crystal	space group	system	theory	result	experimental value
monoclinic O7 V4	P2₁/c	-	r2SCAN+U	average volume per atom 11 Å^3/atom	O7 V4 (P-1): volume 9.82 Å³/atom (diffraction)
triclinic Al1 K1 O8 Si3	P-1	-	r2SCAN0	net magnetic moment μ 0.0 μB/atom	-
tetragonal Cu2 Pt1 Zn5	I4/mmm	-	DFT-r2SCAN	compression modulus 142 GPa	-
orthorhombic Cu1 F1 H1 O1	P2₁2₁2₁	-	DFT-r2SCAN	maximum spin polarization of the current over all directions 0.0 %; largest altermagnetic band splitting 0.00 eV; avg. altermagnetic splitting ΔE_avg 0.000 eV; energy of the lowest non-altermagnetic order relative to the lowest altermagnetic order -1.2 meV per magnetic atom	-
Ta3Re	Pm-3n	-	DFT-r2SCAN	average volume per atom 17 Å^3/atom	-
monoclinic Au2 K1 P2 Sb1	C2/c	-	r2SCAN+rVV10	compression modulus 53 GPa	-
monoclinic B2 O3	Cc	-	DFT-r2SCAN	theoretical density 3.22 g/cc; energy relative to competing phases 88 meV atom⁻¹; E_coh 6.64 eV/atom	B2 O3 (amorphous): density 1.83 g/cm³; B2 O3 (phase not stated): cohesive energy 3145.7 kJ/mol (298.15 K, enthalpy of atomisation at 298 K)
tetragonal Au2 Se4 W1	I-42m	-	HSE06+D3	calculated direct gap E_g^dir 1.61 eV; theoretical density 8.70 g/cc; energy relative to competing phases 217 meV atom⁻¹	-
cubic Ag1 Cr1 Se2	Fd-3m	-	DFT-PBE	theoretical density 6.59 g/cc; energy relative to competing phases 97 meV atom⁻¹; E_coh 3.26 eV/atom; density of states at the Fermi level 0.09 per eV per atom	-
Pd3S4Cl2	C2/m	-	DFT-r2SCAN	average volume per atom 22 Å^3/atom	-
rhombohedral Mg2 O6 Re1 Tc1	R3	-	DFT-r2SCAN	ΔH_f -2.1 eV/atom	-
rhombohedral Br1 Y1	R-3m	-	r2SCAN+rVV10	ΔH_f -1.5 eV/atom	-
monoclinic Mg2 Mo1 O5	C2/c	-	DFT-PBE	ΔH_f -2.4 eV/atom	-
A15 Ti3Ir	Pm-3n	no spin	DFT-r2SCAN	ΔH_f -0.6 eV/atom	-
hexagonal Ge1 Lu1 Zn1	P6₃/mmc	-	DFT-r2SCAN	net magnetic moment μ 0.0 μB/atom	-
Zr4NbSiB2	I4/mcm	-	DFT-r2SCAN	calculated energy gap 0.0 eV	-
monoclinic Fe1 Nd1 O5 Ra2	P2₁/c	-	r2SCAN+U	average volume per atom 18 Å^3/atom	-
Cs3Ag3Sb2	R-3m	temperature: 600, doping: 20	DFT-r2SCAN	transport effective mass of electrons for n = 10²⁰ cm⁻³ at 600 K 0.53 m0; Fermi surface complexity factor at 600 K for an electron concentration of 10²⁰ cm⁻³ 2.6; n-type PF_max (best axis, 600 K, τ = 10 fs) 42.6 μW/(cm K²); hole conductivity effective mass m*_c (p = 10²⁰ cm⁻³, T = 600 K) 1.46 m0; N_v*K* for holes (p = 10²⁰ cm⁻³, T = 600 K) 2.1; best-axis power factor S²σ at optimal hole doping at 600 K for a relaxation time of 10 fs 24.2 μW/(cm K²)	-
cubic Hf1 Os1 Ru1 Si1	F-43m	-	DFT-r2SCAN	net magnetic moment μ 0.0 μB/atom	-
BaNi(CO3)2	P-31c	-	DFT-r2SCAN	shear modulus G 24 GPa; elastic modulus 67 GPa	-
rhombohedral Pb1 Te2 Tl2	R-3m	-	DFT-HSE06	calculated energy gap 0.8 eV	-
GdAu2	Imma	-	DFT-r2SCAN	net magnetic moment μ 2.5 μB/atom	-
monoclinic Nb2 S6 Ti1	Cm	-	optB86b-vdW	ΔH_f -1.1 eV/atom	-
monoclinic Ca7 N1	C2/m	-	r2SCAN+rVV10	average volume per atom 34 Å^3/atom	-